PBEsol gives cubic SrPb₃ (Pm-3m) (+2% biaxial strain in the (111) plane) a volume of 30.9 Å³/atom. Experimentally, unstrained SrPb3 (P4/mmm) has a volume of 30.84 Å³/atom (diffraction). WC predicts that hexagonal LuAuSn (P6₃mc) (at 6 GPa) has a volume of 21.0 Å³/atom. In experiments on LuAuSn (F-43m) at ambient pressure, the volume is 23.58 Å³/atom (diffraction).